compound, space group, case, theory, remark, result, experiment
RuZr4, "I4/m, No. 87", -, PBEsol, -, incompressibility 120 GPa, -
AlCo2Ta, "Fm-3m, No. 225", -, GAM, -, DOS near EF (about ±0.4 eV) 0.359 states/eV per atom; spin polarisation near the Fermi level 28.39 %; maximum atom-resolved spin moment 1.122 μB, ordered moment 0.75 μB (for Co)
Cu2CdGeSTe3, Cm, "(010) surface, 4.2 Å film", HSE06, -, surface formation energy 0.3 J/m^2, -
B-Ta2O5(001) surface, "C2/c, No. 15", 10.7-Å-thick slab, SevenNet-l3i5+D3(BJ) (machine-learned potential), -, surface formation energy 1.7 J/m^2, -
PtRu4Sc5(101) surface, "P4/mmm, No. 123", 9.4-Å-thick slab, HSE06, doubtful: it includes the strain energy of another functional's geometry, surface formation energy 2.3 J/m^2, -
half-Heusler RhHfAs, -, "point defect Rh_i[0], 24 atoms/cell", r²SCAN, -, max. displacement of host atoms 0.075 Å, -
Zn4AgAu5, "P4/mmm, No. 123", -, PET-MAD-S 1.6 (machine-learned potential), -, heat of formation -0.2 eV/atom, -
Fe2P2O7, "P21/c, No. 14", -, HSE06, -, mean atomic volume 11 Å³ per atom, "volume 10.37 Å³/atom (296 K, diffraction)"
SrMg2SnSi, I4mm, "(100) surface, 9.2 Å film", r²SCAN, -, calculated band gap 0.0 eV, -
SnHf4Se9Te, "Cm, No. 8", "point defect Sn_Hf[0] (site 1 of 4), supercell size: 30 atoms, reference: pure elements", optB88-vdW, doubtful: it includes the strain energy of another functional's geometry, E_f 3.4 eV, -
CsAlTe2, C2, "I substituting for Te (4-fold site), 1 in 16", HLE17, doubtful, calculated maximum bandgap in the neighbourhood of the Fermi energy 1.623 eV, -
AuCu2Co2Hf3, "Ama2, No. 40", -, r2SCAN+rVV10, -, DOS near EF (about ±0.4 eV) 0.655 states/eV per atom, -
AlAgO2, "I-42d, No. 122", -, LDA, -, heat of formation -2.1 eV/atom, -
Ni2CuAl2, P3m1, "(11-20) surface, 5.9 Å film", SevenNet-l3i5 (machine-learned potential), -, surface formation energy 1.5 J/m^2, -
PdScSi(11-20) surface, "P-6m2, No. 187", 10.6-Å-thick slab, r²SCAN, "doubtful: the cells may differ in a second way, such as a distortion that only some of them made, so their differences needn't come from the stated change", minimum distance between any two atoms 2.410 Å, -
Zr2SSe2Te, "Cm, No. 8", -, rev-vdW-DF2, doubtful: it includes the strain energy of another functional's geometry, heat of formation -1.3 eV/atom, -